Simulation summary

Calculations on tetragonal Na<sub>3</sub>AsSe<sub>4</sub> (#114) (at 3 GPa) with LDA yield an average volume per atom of 21.0 Å³/atom.

Calculations on monoclinic ordered PbS<sub>0.5</sub>Se<sub>0.5</sub> (#12) with r²SCAN (remark: doubtful) yield a direction-averaged hole mass m<sub>h</sub> (harmonic mean) of 0.145 m_e.

Calculations on monoclinic indium gallium aluminum oxide In<sub>2</sub>GaAlO<sub>6</sub> (#8) with revTPSS (remark: doubtful) yield a direction-averaged hole mass m<sub>h</sub> (harmonic mean) of 3.735 m_e.

Calculations on monoclinic Zr<sub>3</sub>GeSi<sub>2</sub>N<sub>8</sub> (#6) with PBEsol yield an avg. NN distance at the Zr site (4 neighbors) of 2.051 Å.

Calculations on cubic ordered Rb<sub>0.5</sub>K<sub>0.5</sub>Au (#225) (at 1 GPa) with optB88-vdW yield a softest optical mode frequency at q = 0 (negative if unstable) of 45.87 cm-1.

With revPBE, we obtain for tetragonal zirconium silver zinc carbide ZrAgZnC<sub>2</sub> (#119) an electronic DOS in a window of about ±0.2 eV centered on the Fermi energy of 0.438 states/eV per atom.

Calculations on YSc2In2N5 (Cm) (-1% biaxial strain in the (001) plane) with PBEsol yield an effective mass of electrons of 0.44 m_e.

Calculations on rhombohedral ordered Sc<sub>0.5</sub>In<sub>0.5</sub>N (#166) with r²SCAN yield a formation energy from the elements of -1.05 eV/atom.

Calculations on tetragonal ordered AlP<sub>0.8</sub>As<sub>0.2</sub> (#82) (+2.4% uniaxial strain along [001]) with r²SCAN yield an average volume per atom of 21.1 Å³/atom.

Calculations on Th2Ga (I4/mcm) with r²SCAN yield a theoretical density of 10.66 g cm⁻³, an average nearest-neighbor distance ⟨d<sub>NN</sub>⟩ of 3.104 Å, a cell length a of 7.539 Å, a unit-cell parameter c of 5.852 Å and an avg. NN distance at the Ga site (10 neighbors) of 3.140 Å. In the lab, it shows a = 7.481, c = 5.95 Å (diffraction).

Calculations on trigonal Hg<sub>6</sub>S<sub>5</sub>Se (#156) with Stillinger-Weber (force field) yield an elastic stiffness c44 of 20.89 GPa, a Poisson's ratio from the Hill-averaged bulk and shear moduli of 0.342, a polycrystalline longitudinal sound velocity of 3.513 km/s, a polycrystalline shear wave velocity of 1.724 km/s and a θ<sub>D</sub> from elastic constants of 195.6 K.

With Stillinger-Weber (force field), we obtain for orthorhombic ordered Cd<sub>0.8</sub>Hg<sub>0.2</sub>Te (#44) (+1% uniaxial strain along [100]) an E<sub>strain</sub> of 0.535 meV per atom and a uniaxial stress (+ tensile, − compressive) of 0.512 GPa.